[r2SCAN meta-GGA] Ca₂Cu₄AlSi₃ in No. 115: shear modulus = 55.3 GPa, tensile modulus = 139 GPa, Poisson ratio (ν) = 0.26, density = 4.55 g/cc, B = 97.0 GPa, universal anisotropy index A^U = 0.28
[r2SCAN+U] CaMo₂O₄ in No. 227: shear modulus = 25.2 GPa, tensile modulus = 71.5 GPa, Poisson ratio (ν) = 0.42, density = 5.15 g/cc, B = 148 GPa, universal anisotropy index A^U = 2.1
[r2SCAN meta-GGA] SrNiRhSn₂ in No. 129: shear modulus = 41.2 GPa, tensile modulus = 107 GPa, Poisson ratio (ν) = 0.30, density = 7.60 g/cc, B = 89.0 GPa, universal anisotropy index A^U = 0.14
[r2SCAN meta-GGA] IrIn₂ in No. 140: shear modulus = 42.8 GPa, tensile modulus = 111 GPa, Poisson ratio (ν) = 0.30, density = 11.6 g/cc, B = 91.4 GPa, universal anisotropy index A^U = 0.55
[r2SCAN meta-GGA] TiAu3Al2 in P63/mmc: shear modulus = 35.3 GPa, tensile modulus = 97.0 GPa, Poisson ratio (ν) = 0.37, density = 11.5 g/cc, B = 120 GPa, universal anisotropy index A^U = 0.30
[r2SCAN meta-GGA] B-V₂O₅ in No. 15: shear modulus = 64.7 GPa, tensile modulus = 167 GPa, Poisson ratio (ν) = 0.29, density = 4.23 g/cc, B = 123 GPa, universal anisotropy index A^U = 0.91; vs lab value: V2O5 (Pmmn): density 3.352 g/cm³ (295.75 K, pyknometry), bulk modulus 50 GPa
[r2SCAN meta-GGA] Sc₂CoGaC in No. 123: shear modulus = 77.3 GPa, tensile modulus = 191 GPa, Poisson ratio (ν) = 0.24, density = 5.04 g/cc, B = 120 GPa, universal anisotropy index A^U = 0.42
[r2SCAN+rVV10] AlPS4 in I222: shear modulus = 8.7 GPa, tensile modulus = 22.2 GPa, Poisson ratio (ν) = 0.28, density = 2.11 g/cc, B = 12.0 GPa, universal anisotropy index A^U = 14
[r2SCAN meta-GGA] Y₄Mg₃Cu in No. 123: shear modulus = 26.1 GPa, tensile modulus = 66.3 GPa, Poisson ratio (ν) = 0.27, density = 3.95 g/cc, B = 48.0 GPa, universal anisotropy index A^U = 1.4
[r2SCAN meta-GGA] CaAu₂ZnGa₂ in No. 164: shear modulus = 23.9 GPa, tensile modulus = 64.9 GPa, Poisson ratio (ν) = 0.36, density = 9.10 g/cc, B = 71.3 GPa, universal anisotropy index A^U = 1.8
[r2SCAN meta-GGA] Pd₂Pt₇ in No. 162: shear modulus = 59.1 GPa, tensile modulus = 164 GPa, Poisson ratio (ν) = 0.39, density = 19.2 g/cc, B = 245 GPa, universal anisotropy index A^U = 0.40
[r2SCAN meta-GGA] GdBiO₃ in No. 148: shear modulus = 36.4 GPa, tensile modulus = 93.9 GPa, Poisson ratio (ν) = 0.29, density = 8.66 g/cc, B = 65.9 GPa, universal anisotropy index A^U = 1.2
[r2SCAN meta-GGA] Nb₄B₃C₂ in No. 63: shear modulus = 208 GPa, tensile modulus = 505 GPa, Poisson ratio (ν) = 0.21, density = 7.42 g/cc, B = 295 GPa, universal anisotropy index A^U = 0.11
[r2SCAN+rVV10] PtTe₂S₆ in No. 12: shear modulus = 10.4 GPa, tensile modulus = 27.5 GPa, Poisson ratio (ν) = 0.33, density = 4.96 g/cc, B = 20.1 GPa, universal anisotropy index A^U = 5.3
[r2SCAN meta-GGA] Hf₂ZrSnN in No. 63: shear modulus = 63.2 GPa, tensile modulus = 167 GPa, Poisson ratio (ν) = 0.32, density = 10.8 g/cc, B = 153 GPa, universal anisotropy index A^U = 1.5
[r2SCAN meta-GGA] CrAu₈ in No. 139: shear modulus = 21.4 GPa, tensile modulus = 61.2 GPa, Poisson ratio (ν) = 0.43, density = 17.3 g/cc, B = 148 GPa, universal anisotropy index A^U = 0.80
[r2SCAN+rVV10] SrCuSb in No. 187: shear modulus = 35.7 GPa, tensile modulus = 88.2 GPa, Poisson ratio (ν) = 0.24, density = 5.82 g/cc, B = 54.3 GPa, universal anisotropy index A^U = 0.33; vs lab value: SrCuSb (P63/mmc): shear modulus 35 GPa (polycrystal, 99% dense, 295 K, sing-around ultrasonics), Young's modulus 85 GPa (polycrystal, 99% dense, 295 K, sing-around ultrasonics)
[r2SCAN meta-GGA] HoMg in No. 221: shear modulus = 23.6 GPa, tensile modulus = 60.3 GPa, Poisson ratio (ν) = 0.28, density = 5.84 g/cc, B = 45.1 GPa, universal anisotropy index A^U = 3.7
[r2SCAN+U] NiCoCrO₄ in No. 91: shear modulus = 55.8 GPa, tensile modulus = 153 GPa, Poisson ratio (ν) = 0.38, density = 5.50 g/cc, B = 206 GPa, universal anisotropy index A^U = 2.3
[r2SCAN meta-GGA] Sc₃Cu₄Ge₄ in No. 71: shear modulus = 72.2 GPa, tensile modulus = 180 GPa, Poisson ratio (ν) = 0.25, density = 6.52 g/cc, B = 118 GPa, universal anisotropy index A^U = 0.10
[r2SCAN meta-GGA] Ca₂La₃Ge₃ in No. 193: shear modulus = 32.5 GPa, tensile modulus = 80.3 GPa, Poisson ratio (ν) = 0.24, density = 5.05 g/cc, B = 49.9 GPa, universal anisotropy index A^U = 0.13
[r2SCAN meta-GGA] LaMg₂Zn₂Ga₂ in No. 166: shear modulus = 50.0 GPa, tensile modulus = 118 GPa, Poisson ratio (ν) = 0.18, density = 5.30 g/cc, B = 61.4 GPa, universal anisotropy index A^U = 0.27
[r2SCAN+rVV10] Au₄InBi₂Sb in No. 139: shear modulus = 16.3 GPa, tensile modulus = 46.0 GPa, Poisson ratio (ν) = 0.41, density = 12.5 g/cc, B = 85.8 GPa, universal anisotropy index A^U = 29
[r2SCAN meta-GGA] Ir₃InGa₂ in No. 123: shear modulus = 80.9 GPa, tensile modulus = 217 GPa, Poisson ratio (ν) = 0.34, density = 15.5 g/cc, B = 224 GPa, universal anisotropy index A^U = 0.25
[r2SCAN meta-GGA] YZrP₂ in No. 166: shear modulus = 74.8 GPa, tensile modulus = 185 GPa, Poisson ratio (ν) = 0.23, density = 4.92 g/cc, B = 115 GPa, universal anisotropy index A^U = 0.76
[r2SCAN meta-GGA] MnGaAl in No. 38: shear modulus = 65.8 GPa, tensile modulus = 160 GPa, Poisson ratio (ν) = 0.21, density = 5.16 g/cc, B = 90.3 GPa, universal anisotropy index A^U = 1.7
[r2SCAN meta-GGA] Zr₃N₂S in No. 194: shear modulus = 130 GPa, tensile modulus = 323 GPa, Poisson ratio (ν) = 0.25, density = 6.68 g/cc, B = 211 GPa, universal anisotropy index A^U = 0.21
[r2SCAN meta-GGA] La2Rh2Zn3 in C2/m: shear modulus = 29.1 GPa, tensile modulus = 78.8 GPa, Poisson ratio (ν) = 0.35, density = 8.01 g/cc, B = 88.2 GPa, universal anisotropy index A^U = 1.8
[r2SCAN meta-GGA] Mg₂TaPd₉ in No. 123: shear modulus = 61.9 GPa, tensile modulus = 165 GPa, Poisson ratio (ν) = 0.33, density = 10.8 g/cc, B = 160 GPa, universal anisotropy index A^U = 1.2
[r2SCAN meta-GGA] IrPTe in No. 29: shear modulus = 111 GPa, tensile modulus = 272 GPa, Poisson ratio (ν) = 0.22, density = 10.4 g/cc, B = 164 GPa, universal anisotropy index A^U = 0.21
[r2SCAN meta-GGA] Ti₂CoPdCu₂Al₂ in No. 115: shear modulus = 69.5 GPa, tensile modulus = 182 GPa, Poisson ratio (ν) = 0.31, density = 6.75 g/cc, B = 158 GPa, universal anisotropy index A^U = 1.6
[r2SCAN meta-GGA] Y₂Al₃ in No. 43: shear modulus = 46.8 GPa, tensile modulus = 116 GPa, Poisson ratio (ν) = 0.24, density = 3.81 g/cc, B = 74.0 GPa, universal anisotropy index A^U = 0.13